Simulation summary

Q: What does PBEsol+D3(BJ) give for trigonal CaTlO6Br (space group P312) (remark: doubtful)?
A: The mean clamped-ion dielectric constant is 4.449 and the zero-frequency electronic refractive index (directional average) is 2.109.

Task: estimate the MACE-MPA-0 (machine-learned potential) result for tetragonal Ti-Ta-Cd compound TiTaCd2 (space group P4/mmm).
Answer: bulk modulus 122 GPa

Q: What does SOGGA give for cubic Mo-Rh-Cu compound MoRhCu4 (space group F-43m)?
A: The volume is 12.1 A^3/atom.

Task: estimate the rMS-RPBEl result for hexagonal iridium carbide (IrC) (space group P6_3/mmc) (lattice fixed to that of IrB).
Answer: DOS near E_F (about ±0.2 eV) 0.760 states/eV per atom

Q: What does LAK give for IrO2 (space group P42/mnm)?
A: The DOS near E_F (about ±0.2 eV) is 0.485 states/eV per atom.

Task: estimate the PBEsol result for trigonal In2AlP2N (space group P3m1) (remark: doubtful: the cell is unstable against strain in DFT).
Answer: elastic stiffness c11 76.40 GPa, elastic stiffness c12 91.30 GPa, elastic stiffness c13 56.62 GPa, elastic stiffness c33 182.9 GPa and elastic stiffness c44 28.49 GPa

Q: What does HSE06 give for BaCoS2O8 (space group C2/m)?
A: The calculated energy band gap is 4.85 eV.

Task: estimate the HSE06 result for orthorhombic VW2CN2 (space group Amm2) (lattice fixed to that of NbW2CN2).
Answer: calculated energy band gap 0.00 eV

Q: What does B1WC give for orthorhombic lithium silver sulfide (LiAgS) (space group Cmme)?
A: The calculated energy band gap is 2.76 eV.

Q: What does HSE06 give for SiGe (space group Amm2)?
A: The lowest ω_opt(Γ) (< 0 if imaginary) is 75.65 cm⁻¹.

Q: What does rMS-RPBEl give for monoclinic Zn2Cd2STe3 (space group C2)?
A: The formation energy from the elements is -0.46 eV atom⁻¹.

Q: What does HSE06 give for Fr3CsBr4F4 (space group Amm2)?
A: The calculated energy band gap is 3.98 eV.

Task: estimate the r2SCAN result for HgZn3TeSe3 (space group Pm).
Answer: formation energy from the elements -0.62 eV atom⁻¹

Q: What does r2SCAN give for rhombohedral barium zirconium oxide (BaZrO3) (space group R-3)?
A: The formation energy from the elements is -3.47 eV atom⁻¹.
Experiment gives BaZrO3 (Pm-3m) a formation enthalpy of -1780 kJ/mol, or -3.689 eV/atom (298 K, Barin's thermochemical tables).

Task: estimate the PBEsol result for hexagonal Mg-Ti compound MgTi (space group P-6m2).
Answer: ρ(300 K) 51.6 micro-ohm cm

Task: estimate the PBEsol result for AgCuAl2 (space group I-4m2) (remark: without LO-TO splitting).
Answer: highest-frequency Γ mode without LO–TO splitting 318 cm⁻¹

Task: estimate the MACE-MPA-0 (machine-learned potential) result for BaSrGa4 (space group F-43m).
Answer: lowest ω_opt(Γ) (< 0 if imaginary) 69.47 cm⁻¹

Task: estimate the r2SCAN+D3(BJ) result for TiSe3 (space group P21/m).
Answer: volume 21.6 A^3/atom

Q: What does LC-ωPBE give for hexagonal BaCaOTe (space group P6_3mc)?
A: The calculated E_g^dir is 7.611 eV, the Hill shear modulus is 17.19 GPa, the aggregate Young's modulus Y (VRH) is 45.16 GPa, the elastic stiffness c11 is 57.06 GPa, the elastic stiffness c12 is 30.81 GPa and the elastic stiffness c13 is 31.59 GPa.

Task: estimate the RPA@r2SCAN result for cubic ruthenium germanide (Ru2Ge) (space group Fm-3m).
Answer: formation energy from the elements 0.28 eV atom⁻¹

Q: What does PBEsol give for trigonal strontium tin selenide (Sr2SnSe3) (space group P-3m1)?
A: The hole conductivity effective mass (directional harmonic mean) is 0.421 m0, the Hill shear modulus is 28.02 GPa, the aggregate Young's modulus Y (VRH) is 70.49 GPa, the elastic stiffness c11 is 82.29 GPa and the elastic stiffness c12 is 24.66 GPa.

Task: estimate the HSE06 result for MoP (space group P-6m2) (+1% biaxial strain in the (11-20) plane).
Answer: volume 14.3 A^3/atom
In experiments on unstrained MoP (P-6m2), the volume is 14.35 Å³/atom (diffraction).

Task: estimate the HSE06 result for VP2 (space group C2/m) (+1.6% uniaxial strain along [001]).
Answer: DOS near E_F (about ±0.2 eV) 0.060 states/eV per atom, ΔE vs. the undeformed cell 3.727 meV per atom and tension-positive uniaxial stress 5.588 GPa

Q: What does r2SCAN give for rhombohedral In6AlAs6Sb (space group R3m)?
A: The volume is 28.6 A^3/atom.

Task: estimate the optB86b-vdW result for monoclinic Cs4Cu4Te3Se (space group Cm).
Answer: calculated energy band gap 1.61 eV

Q: What does PBEsol give for cubic Mg-Ti-Cu compound MgTiCu4 (space group F-43m)?
A: The DOS near E_F (about ±0.2 eV) is 0.569 states/eV per atom, the Hill shear modulus is 63.54 GPa, the aggregate Young's modulus Y (VRH) is 164.3 GPa, the elastic stiffness c11 is 198.0 GPa, the elastic stiffness c12 is 99.09 GPa and the elastic stiffness c44 is 75.16 GPa.

Q: What does HSE06 give for tetragonal ordered Mg0.5Cd0.5Te (space group P-4m2) ((001) biaxial strain, ε = +2.4%)?
A: The volume is 35.0 A^3/atom.

Q: What does PET-OMat-S (machine-learned potential) give for monoclinic Mg2Sn2Se3Te (space group Cm) ((100) biaxial strain, ε_∥ = -3%, ε_⊥ = 0)?
A: The ΔE vs. the undeformed cell is 13.41 meV per atom and the ⟨σ_∥⟩ (tension positive) is -2.981 GPa.

Task: estimate the r2SCAN result for tetragonal lanthanum copper oxide (La2CuO2) (space group I4/mmm).
Answer: formation energy from the elements -2.40 eV atom⁻¹

Q: What does r2SCAN+D3(BJ)-ATM give for tetragonal lithium oxide (Li2O) (space group P4_2/mnm) ((110) biaxial strain, ε_∥ = -3.6%, ε_⊥ = 0)?
A: The total (electronic + ionic) dielectric constant is 7.1.
As measured, unstrained Li2O (Fm-3m) has a static permittivity of 6 (at 7-15 GHz, before irradiation, microwave cavity perturbation).

Task: estimate the HSE06+D3(BJ) result for C4N6 (space group Cmce) (at 4 GPa).
Answer: calculated energy band gap 2.77 eV

Q: What does LAK give for Zr2Si2TeSe (space group P4mm) (+1% biaxial strain in the (110) plane)?
A: The DOS near E_F (about ±0.2 eV) is 0.138 states/eV per atom.